Li4BaZn (P-6m2) by r2SCAN meta-GGA → theoretical band gap 0.00 eV
C3 N1 Sc1 Ti3 (P4/nmm, no. 129) by r2SCAN meta-GGA → theoretical band gap 0.00 eV
Pt3 S8 Se6 Ta3 W1 (P-3, no. 147) by r2SCAN meta-GGA → theoretical band gap 0.00 eV
Bi1 Br2 Cl1 S1 Se3 W2 (P1, no. 1) by r2SCAN meta-GGA → theoretical band gap 0.68 eV
Mn3 Ni3 Ru2 Sc2 Zr2 (P-6m2, no. 187) by r2SCAN meta-GGA → theoretical band gap 0.00 eV
Mg2SbN3 (C2/c) by DD-r²SCANH with spin-orbit coupling → theoretical band gap 2.97 eV
O21 Rb2 Si10 (P-1, no. 2) by r²SCAN+rVV10 → theoretical band gap 5.06 eV
In4TeSe5 (P2) by r²SCAN+rVV10 → theoretical band gap 0.42 eV
Mg1 Pb2 Se3 (P-3m1, no. 164) by HSE06 hybrid DFT → theoretical band gap 0.79 eV
Mg14 Sn1 Te16 (Imm2, no. 44) by r²SCAN+rVV10 → theoretical band gap 0.96 eV
Al1 Cu1 P4 Si2 (Pmn21, no. 31) by r2SCAN meta-GGA → theoretical band gap 0.82 eV
Ge1 Mg3 S4 Sc2 (C2/m, no. 12) by r2SCAN meta-GGA → theoretical band gap 0.40 eV
Ca1 K2 Te4 Zr1 (P2/m, no. 10) by HSE06 hybrid DFT → theoretical band gap 0.79 eV
Li2SiTeSe2 (Cmc21) by HSE06+D3 → theoretical band gap 2.83 eV
Y3TcO7 (C2221) by r2SCAN meta-GGA → theoretical band gap 0.59 eV
Cl2 I2 Mg1 Rb2 (I4/mmm, no. 139) by HSE06 hybrid DFT → theoretical band gap 4.65 eV
ZnCO3 (P4122) by r2SCAN meta-GGA → theoretical band gap 4.50 eV
Na1 Sb1 Te2 (Fd-3m, no. 227) by HSE06 hybrid DFT → theoretical band gap 1.35 eV; vs lab value: Na1 Sb1 Te2 (alloy, Fm-3m): band gap = 0.47 eV
melilite Sr2CoSi2O7 by HSE06 hybrid DFT → theoretical band gap 4.50 eV
Os1 S1 Si1 (Pmn21, no. 31) by DD-r²SCANH with spin-orbit coupling → theoretical band gap 1.01 eV
Ba2 K3 O6 Ta1 (C2/m, no. 12) by HSE06 hybrid DFT → theoretical band gap 4.50 eV
Ac1 F1 O31 Rb32 Ti7 (P1, no. 1) by r²SCANh → theoretical band gap 3.56 eV
Mo3 O36 Sc17 Tc1 (P1, no. 1) by HSE06 hybrid DFT → theoretical band gap 1.61 eV
Ga1 N3 O6 (R-3c, no. 167) by HSE06 hybrid DFT → theoretical band gap 4.66 eV
Ti2Co3Si (P63/mmc) by r2SCAN meta-GGA → theoretical band gap 0.00 eV
Au1 Co1 O2 (P63/mmc, no. 194) by r²SCAN+U → theoretical band gap 0.70 eV
Ra2GeO4 (Pnma) by HSE06 hybrid DFT → theoretical band gap 5.19 eV
C1 Fe1 O6 Se1 Tl1 (P31c, no. 159) by r²SCAN+U+rVV10 → theoretical band gap 2.23 eV
As2 Ba2 Se1 Th1 (R-3m, no. 166) by r²SCAN+rVV10 → theoretical band gap 0.97 eV
Cr12 Fe1 Si26 (I4/m, no. 87) by r2SCAN meta-GGA → theoretical band gap 0.00 eV
Li10 Mg9 O24 Ta4 (P1, no. 1) by HSE06 hybrid DFT → theoretical band gap 5.73 eV
F8 Ta1 Tl1 (Cmmm, no. 65) by r²SCAN+rVV10 → theoretical band gap 4.26 eV